Computed values

When unstrained RbF (Fm-3m) is measured, the volume is 22.43 Å³/atom (diffraction). At the PBE level, rock-salt RbF (Fm-3m) (-1% biaxial strain in the (110) plane) shows a V/N of 23.4 A^3/atom. At the MACE-MPA-0 (machine-learned potential) level, rhombohedral ZnHgSeTe (#160) shows a modulus of rigidity (Hill average) of 16.49 GPa, a Young's modulus (Voigt–Reuss–Hill average) of 43.64 GPa, an elastic constant C11 of 67.80 GPa, an elastic constant C12 of 29.71 GPa, an elastic constant C13 of 25.45 GPa and an elastic constant C33 of 73.62 GPa. At the r²SCAN level, an ultrathin sheet of Sb2OS2 (uniaxial strain εyy = +1.2%, y in-plane and ⊥ shortest lattice vector) shows a unit cell dimension a of 4.053 Å, a lattice parameter b of 10.35 Å, an average nearest-neighbor distance of 2.275 Å, a separation of the outermost nuclei along the surface normal of 3.070 Å, a d_min(S–first shell) of 2.416 Å and a d_max from S to its first coordination shell of 2.726 Å. At the PBE level, tetragonal SnSiO4 (#113) (remark: doubtful: it includes the strain energy of another functional's geometry) shows a formation energy per atom of -2.01 eV per atom. When In3La (Pm-3m) is measured, the formation enthalpy is -209 kJ/mol, or -0.542 eV/atom (AuCu3 type, 298 K, calorimetry). At the PBE level, cubic In3La (#221) shows a formation energy per atom of -0.49 eV per atom. According to PW91, triclinic NiLa2SiO6 (#2) has a largest local magnetic moment (spin contribution) of 1.564 μ_B. According to SevenNet-0 (machine-learned potential), cubic AlRu2Nb (#225) has a formation energy per atom of -0.61 eV per atom. At the PET-OMAD-S (machine-learned potential) level, InScN2 (P3m1) shows a modulus of rigidity (Hill average) of 46.80 GPa, a Young's modulus (Voigt–Reuss–Hill average) of 126.3 GPa, an elastic constant C11 of 218.5 GPa, an elastic constant C12 of 120.7 GPa, an elastic constant C13 of 101.4 GPa and an elastic constant C33 of 181.4 GPa. At the r²SCAN level, orthorhombic NiRuSi2 (#31) shows a V/N of 12.7 A^3/atom. At the PBE level, monoclinic SnSi7C8 (#8) (-3% uniaxial strain parallel to [001]) shows a V/N of 10.9 A^3/atom. At the PBE level, Mo3Ag (Pm-3m) (remark: without LO-TO splitting) shows a highest phonon wavenumber at q = 0 (without LO–TO splitting) of 226 cm⁻¹. According to PBE, tetragonal W2TiN3 (#139) has a formation energy per atom of -0.47 eV per atom. According to PBE, orthorhombic OsTl2Cl3Br3 (#42) has a net magnetization of 0.22 μ_B/atom. According to PET-OMat-S (machine-learned potential), trigonal ZnCd2Te3 (#156) ((0001) in-plane biaxial strain of -3.6%) has a V/N of 32.4 A^3/atom. At the rSCAN level, rock-salt CdTe (Fm-3m) (-4.5% biaxial strain in the (001) plane) shows a DOS near EF (about ±0.2 eV) of 0.265 states/eV per atom, a mean Fermi velocity ⟨vF⟩ of 6.449 10⁵ m/s, an energy relative to the unstrained structure of 40.36 meV/atom and a mean biaxial stress (tension positive) of -5.710 GPa. According to PBE, EuFe2PAs (I4mm) (-1.6% uniaxial strain along [100]) has a net magnetization of 1.36 μ_B/atom. According to PBE, cubic SnK2Br6 (#225) ((110) in-plane biaxial strain of -1%) (remark: without LO-TO splitting) has a highest phonon wavenumber at q = 0 (without LO–TO splitting) of 204 cm⁻¹. At the PET-MAD-S 1.6 (machine-learned potential) level, monoclinic Al5PAs2Sb2 (#8) (+1.2% uniaxial strain parallel to [001]) shows a V/N of 25.0 A^3/atom. According to PBE, orthorhombic NbZrHf2O8 (#25) ((010) in-plane biaxial strain of -1.2%) has a V/N of 11.0 A^3/atom. According to vdW-DF-cx, monoclinic Ni3PtTi4Si4 (#6) ((001) in-plane biaxial strain of +1.2%) has a calculated energy band gap of 0.00 eV. According to MACE-MPA-0 (machine-learned potential), CoPtCu (I4mm) has an elastic constant C44 of 104.0 GPa, a ν (Hill average) of 0.306, a speed of sound (longitudinal, polycrystalline) of 4.563 km s⁻¹, a transverse elastic wave velocity in the polycrystal of 2.414 km s⁻¹ and a ΘD (elastic) of 340.7 K. According to PBE+D3(BJ), hexagonal AlB7Sb8 (#187) has a formation energy per atom of 0.92 eV per atom. According to PBE, monoclinic AlInN2 (#8) (+2.4% uniaxial strain parallel to [010]) has a hole conductivity effective mass (directional harmonic mean) of 0.408 m0, an energy relative to the unstrained structure of 4.740 meV/atom and a longitudinal stress in uniaxial tension (+) or compression (−) of 4.851 GPa. At the rVV10 level, hexagonal GaBP2 (#187) shows an elastic constant C33 of 23.42 GPa, an elastic constant C44 of 5.59 GPa and a ν (Hill average) of 0.290. According to PBEsol, monoclinic GaAlIn3Sb5 (#8) has a V/N of 32.2 A^3/atom. At the PBE+D3(BJ) level, rhombohedral Mo2N (#166) shows a DOS near EF (about ±0.2 eV) of 0.572 states/eV per atom and a mean Fermi velocity ⟨vF⟩ of 4.058 10⁵ m/s. According to HSE06, an ultrathin sheet of PtSnTe4 has an electron affinity χ of 4.84 eV. According to PBE, rutile TaO2 has a DOS near EF (about ±0.2 eV) of 0.394 states/eV per atom. According to LDA, InGa2As2Sb (P3m1) (+1% biaxial strain in the (10-10) plane) has an energy relative to the unstrained structure of 1.829 meV/atom and a mean biaxial stress (tension positive) of 1.182 GPa. At the rigid-ion Morse (force field) level, beta-quartz SiO2 ((0001) in-plane biaxial strain of +1.5%) shows an energy relative to the unstrained structure of 2.899 meV/atom and a mean biaxial stress (tension positive) of 2.230 GPa. At the PET-OMat-S (machine-learned potential) level, monoclinic In3GaPSb2As (#6) shows a V/N of 30.5 A^3/atom. At the PBE level, monoclinic InAg2 (#8) shows a calculated energy band gap of 0.00 eV.